Resistivity at 300 K, by material and method

### TiGe (Pnma)
| source | value | notes |
|---|---|---|
| experiment | 152.2 μΩ cm | 298 K |
| DFT-r2SCAN | 30 μΩ cm | calculated |
| phonons alone in r²SCAN, at 300 K | 30.22 μΩ cm | calculated |
| DFT-PBEsol | 27.07 μΩ cm | calculated |

### carrollite (CuCo2S4)
| source | value | notes |
|---|---|---|
| experiment | 400 μΩ cm | spinel, 298 K |
| DFT-r2SCAN | 93 μΩ cm | calculated |
| DFT-PBEsol | 145 μΩ cm | calculated |

### L12 MnNi3 (Pm-3m)
| source | value | notes |
|---|---|---|
| experiment | 30 μΩ cm | ordered fcc, atomically ordered, before neutron irradiation |
| DFT-PBEsol | 5.8 μΩ cm | calculated |
| phonons alone in PBEsol, with the spins held in order, at 300 K | 5.82 μΩ cm | calculated |

### α-ThSi2-type LaSi2
| source | value | notes |
|---|---|---|
| experiment | 273 μΩ cm | tetragonal, ThSi2 type |
| experiment | 236 μΩ cm | tetragonal |
| experiment | 274 μΩ cm | 298 K |
| DFT-r2SCAN | 22.61 μΩ cm | calculated |
| phonons alone in r²SCAN, at 300 K | 22.61 μΩ cm | calculated |
| DFT-PBEsol | 20.46 μΩ cm | calculated |

### tetragonal Fe2B (I4/mcm)
| source | value | notes |
|---|---|---|
| experiment | 38 μΩ cm | 293 K |
| phonons alone in PBEsol, with the spins held in order, at 300 K | 16.53 μΩ cm | calculated |
| DFT-PBEsol | 17 μΩ cm | calculated |

### LaIn3 (Pm-3m)
| source | value | notes |
|---|---|---|
| experiment | 15.7 μΩ cm | AuCu3 type, single crystal, 300 K, four-probe dc |
| DFT-r2SCAN | 17.6 μΩ cm | calculated |
| DFT-PBEsol | 15.91 μΩ cm | calculated |

### ZrGeTe (P4/nmm)
| source | value | notes |
|---|---|---|
| experiment | 50 μΩ cm | tetragonal ZrSiS-type (PbFCl-type), single crystal, in the basal plane, 300 K, four-point ac resistivity |
| DFT-r2SCAN | 19 μΩ cm | calculated |
| DFT-PBEsol | 33.7 μΩ cm | calculated |

### BaCo2Al9 (P6/mmm)
| source | value | notes |
|---|---|---|
| experiment | 16 μΩ cm | hexagonal BaFe2Al9 type, single crystal, along c, 300 K, four-probe resistance |
| DFT-r2SCAN | 14.48 μΩ cm | calculated |
| DFT-PBEsol | 15.59 μΩ cm | calculated |

### CrB-type WB
| source | value | notes |
|---|---|---|
| experiment | 86 μΩ cm | β |
| DFT-PBEsol | 13.28 μΩ cm | calculated |
| DFT-r2SCAN | 13.01 μΩ cm | calculated |
| PBEsol + spin-orbit coupling | 14 μΩ cm | calculated |

### Ti2InC MAX phase
| source | value | notes |
|---|---|---|
| experiment | 20 μΩ cm | 300 K |
| phonons alone in r²SCAN, at 300 K | 11.78 μΩ cm | calculated |
| DFT-r2SCAN | 11.87 μΩ cm | calculated |
| DFT-PBEsol | 11.54 μΩ cm | calculated |

### A15 Mo3Si (Pm-3n)
| source | value | notes |
|---|---|---|
| experiment | 21.6 μΩ cm | cubic |
| DFT-r2SCAN | 13 μΩ cm | calculated |
| DFT-PBEsol | 12.95 μΩ cm | calculated |

### hcp Y
| source | value | notes |
|---|---|---|
| experiment | 59.6 μΩ cm | polycrystal, 295 K, handbook value |
| DFT-r2SCAN | 60.55 μΩ cm | calculated |
| DFT-PBEsol | 50.96 μΩ cm | calculated |

### α-Ta5Si3
| source | value | notes |
|---|---|---|
| experiment | 108 μΩ cm | - |
| DFT-r2SCAN | 73.79 μΩ cm | calculated |
| PBEsol + spin-orbit coupling | 98 μΩ cm | calculated |
| the Boltzmann equation for a metal (on r²SCAN's electron-phonon coupling, with PBEsol's spin-orbit correction) | 32.25 μΩ cm | calculated |

### L21 Co2MnSi
| source | value | notes |
|---|---|---|
| experiment | 21.7 μΩ cm | full-Heusler, 300 K, given as conductivity |
| phonons alone in PBEsol, with the spins held in order, at 300 K | 10.57 μΩ cm | calculated |
| DFT-PBEsol | 11 μΩ cm | calculated |

### AuAl (P21/m)
| source | value | notes |
|---|---|---|
| experiment | 12.4 μΩ cm | monoclinic B31 |
| DFT-PBEsol | 10.69 μΩ cm | calculated |

### AlB2-type ScB2
| source | value | notes |
|---|---|---|
| experiment | 55 μΩ cm | 293 K, approximate, read from a figure |
| experiment | 15 μΩ cm | 295 K |
| DFT-r2SCAN | 8.737 μΩ cm | calculated |
| DFT-PBEsol | 7.66 μΩ cm | calculated |